At the DFT-HSE06 level, trigonal K2Sn2BiSb [P3m1, No. 156] shows a formation energy from the elements of -0.34 eV/atom.
At the DFT-r2SCAN level, cubic Au4In3Sn5 [P-43m, No. 215] shows a formation energy from the elements of -0.15 eV/atom.
According to DFT-r2SCAN, Sr3SnH2 [Cmcm] has a formation energy from the elements of -0.71 eV/atom.
According to r²SCAN+U, Gd3CrO6 [R-3] has a formation energy from the elements of -3.45 eV/atom.
At the r²SCAN+rVV10 level, monoclinic K2Zn3Si2Se8 [C2, No. 5] shows a formation energy from the elements of -0.85 eV/atom.
At the DFT-r2SCAN level, rhombohedral SnGeO3 [R-3, No. 148] shows a formation energy from the elements of -1.67 eV/atom.
At the DFT-HSE06 level, CsNaCd2S3 [R3m] shows a formation energy from the elements of -0.93 eV/atom.
According to DFT-r2SCAN, Be2MoN3 [P63/mmc] has a formation energy from the elements of -0.81 eV/atom.
At the DFT-r2SCAN level, triclinic BaMgCo2O6 [P-1, No. 2] shows a formation energy from the elements of -1.87 eV/atom.
At the DFT-r2SCAN level, Cs2Au2BeAs2 [C2/m] shows a formation energy from the elements of -0.47 eV/atom.
According to DFT-PBE, antifluorite Na2O has a formation energy from the elements of -1.20 eV/atom. Measurements on it find a formation enthalpy of -414.22 kJ/mol (298.15 K).
At the DFT-HSE06 level, BaCu4SnSe4 [Amm2] shows a formation energy from the elements of -0.68 eV/atom.
At the DFT-r2SCAN level, KAgThS3 [Cmcm] shows a formation energy from the elements of -1.63 eV/atom.
At the DFT-r2SCAN level, orthorhombic Ir5Si3 [Cmcm, No. 63] shows a formation energy from the elements of -0.35 eV/atom.
At the DFT-PBE level, HfTa3O6 [R-3] shows a formation energy from the elements of -2.63 eV/atom.
According to r²SCAN+rVV10, tetragonal Mg3Sb2 [P4_2/nmc, No. 137] has a formation energy from the elements of -0.48 eV/atom. As measured, Mg3Sb2 (P-3m1) has a formation enthalpy of -68.1 kcal/mol.
According to DFT-r2SCAN, BaNiF4 [R3m] has a formation energy from the elements of -3.21 eV/atom.
At the DFT-PBE level, ZnTe [R3c] shows a formation energy from the elements of -0.30 eV/atom. When ZnTe (F-43m) is measured, the formation enthalpy is -119.2 kJ/mol (experimental value from handbooks).
At the DFT-r2SCAN level, hexagonal Mn4SnSb3 [P6_3/mmc, No. 194] shows a formation energy from the elements of -0.18 eV/atom.
At the r²SCAN+U level, monoclinic CaFeF5 [C2/c, No. 15] shows a formation energy from the elements of -3.32 eV/atom.
According to r²SCAN+rVV10, monoclinic CoPt3Sn2Se12 [P2/m, No. 10] has a formation energy from the elements of -0.41 eV/atom.
At the r²SCAN+rVV10 level, K2Be3O3S [P321] shows a formation energy from the elements of -2.24 eV/atom.
At the r²SCAN+rVV10 level, BiCdO2Cl [P21/m] shows a formation energy from the elements of -1.44 eV/atom.
According to DFT-r2SCAN, Lu2BeO4 [P21/m] has a formation energy from the elements of -3.55 eV/atom.
At the DFT-PBE level, trigonal SrCa2Br6 [P-31m, No. 162] shows a formation energy from the elements of -2.09 eV/atom.
According to r²SCAN+U, cubic TlCr2O4 [Fd-3m, No. 227] has a formation energy from the elements of -1.82 eV/atom.
At the DFT-r2SCAN level, triclinic Cs2Zn3N2S [P1, No. 1] shows a formation energy from the elements of -0.43 eV/atom.
At the r²SCAN+U level, tetragonal Na2MnF5 [P4/mmm, No. 123] shows a formation energy from the elements of -2.79 eV/atom.
At the r²SCAN+rVV10 level, tetragonal CoMn3Te4 [I-42m, No. 121] shows a formation energy from the elements of -0.38 eV/atom.
According to DFT-r2SCAN, orthorhombic Y2Ni9Ga [Cmmm, No. 65] has a formation energy from the elements of -0.38 eV/atom.
At the rev-vdW-DF2 level, rhombohedral CaBi2Te2S2 [R-3m, No. 166] shows a formation energy from the elements of -0.85 eV/atom.
According to r²SCANh, monoclinic NaLi2BeAlS4 [P2_1, No. 4] has a formation energy from the elements of -1.40 eV/atom.